Simulation summary

According to RPBE, Ni2PdPtSi4 (Pm, monoclinic) has a mean atomic volume of 14.0 Å³/atom.
According to PET-OMAD-S (machine-learned potential), SnGe2Si2 (R3m) (-3.6% biaxial strain in the (0001) plane, other dimensions held) has an elastic strain energy of 30.01 meV/atom and a mean in-plane stress (negative in compression) of -6.009 GPa.
According to PBE+U, OsGdB2 (Pnma, orthorhombic) has a net spin moment of 1.75 μB/atom.
At the DFT (PBE) level, AlGa2N3 (P63mc, hexagonal) shows a static dielectric constant ε0 of 10.1.
According to DFT (PBE), TiSiO4 (Cmmm, orthorhombic) (remark: without LO-TO splitting) has a highest Γ-point phonon frequency of 827 cm-1.
According to DFT (PBEsol), a sheet of HfZrSeS3O2 (+1% biaxial strain in its plane) has a conduction-band effective mass of 0.83 m_e.
At the DFT (PBEsol) level, FeMgZnH6 (F-43m, cubic) shows a VRH shear modulus G of 49.73 GPa, a Hill-averaged Young's modulus of 127.1 GPa, an elastic tensor component C11 of 164.8 GPa, an elastic tensor component C12 of 60.97 GPa and an elastic tensor component C44 of 48.31 GPa.
According to DFT-LDA, WTi2HfO8 (Imm2, orthorhombic) has a net spin moment of 0.10 μB/atom.
According to rigid-ion Morse (force field), ordered Ge0.5Si0.5O2 (Fmmm, orthorhombic) has a mean atomic volume of 19.6 Å³/atom.
According to HSE06 hybrid DFT, RuBiO3 (P4mm, tetragonal) has a calculated energy band gap of 0.00 eV.
At the HSE03 level, Cd6S3Se2Te (P3m1, trigonal) shows a calculated Eg (direct) of 0.482 eV.
At the PET-OMat-S (machine-learned potential) level, Cu2NiPt (C2/m, monoclinic) (external pressure of 3 GPa) shows a lowest zone-center optical phonon frequency (negative if imaginary) of 108.8 cm-1.
According to PET-MAD-S 1.6 (machine-learned potential), NbTiSi4 (P21/m, monoclinic) has a lowest zone-center optical phonon frequency (negative if imaginary) of 148.5 cm-1.
At the optB88-vdW level, NbPI (P-6m2, hexagonal) shows a D(E) averaged from about 0.4 eV below to about 0.4 eV above EF of 0.587 states/eV per atom.
According to PBE+D3(BJ), ordered Mo0.25W0.75S2 (R3m, rhombohedral) (ε_biax = -1.5% in the (0001) plane) has a mean atomic volume of 16.9 Å³/atom.
According to GFN1-xTB (tight binding), Al2GaAs3 (P3m1, trigonal) (ε_biax = +2.4% in the (0001) plane) has an elastic strain energy of 9.398 meV/atom and a mean in-plane stress (negative in compression) of 2.677 GPa.
According to PET-OMat-S (machine-learned potential), Al3Ga2YN6 (Cm, monoclinic) has a B0 of 160 GPa.
At the PET-OMAD-S (machine-learned potential) level, TiPbN2 (P4/nmm, tetragonal) (ε_biax = -1.2% in the (100) plane) shows an elastic strain energy of 2.373 meV/atom and a mean in-plane stress (negative in compression) of -2.297 GPa.
According to rigid-ion Morse (force field), ordered Sn0.25Si0.75O2 (Pmmm, orthorhombic) (ε_biax = -2% in the (001) plane) has an elastic strain energy of 16.74 meV/atom and a mean in-plane stress (negative in compression) of -15.11 GPa.
According to MACE-MPA-0 (machine-learned potential), ordered PbS0.5Se0.5 (C2/m, monoclinic) has a mean atomic volume of 28.7 Å³/atom.
At the DFT (PBE) level, ordered PbSe0.5Te0.5 (P-4m2, tetragonal) shows a mean atomic volume of 44.9 Å³/atom.
According to DFT (PBE), stishovite (SiO2) (+1.5% strain applied along the [110] axis) has a calculated energy band gap of 5.14 eV. In the lab, unstrained SiO2 (P42/mnm) shows an optical gap of 8.75 eV (single crystal, 290 K, optical absorption threshold).
According to PBE0, Pb2SbNbO6 (Amm2) has a calculated energy band gap of 3.60 eV.
According to MACE-MPA-0 (machine-learned potential), Ni4GeSi3 (R3) (-1.5% biaxial strain in the (0001) plane) has an elastic strain energy of 3.943 meV/atom and a mean in-plane stress (negative in compression) of -3.686 GPa.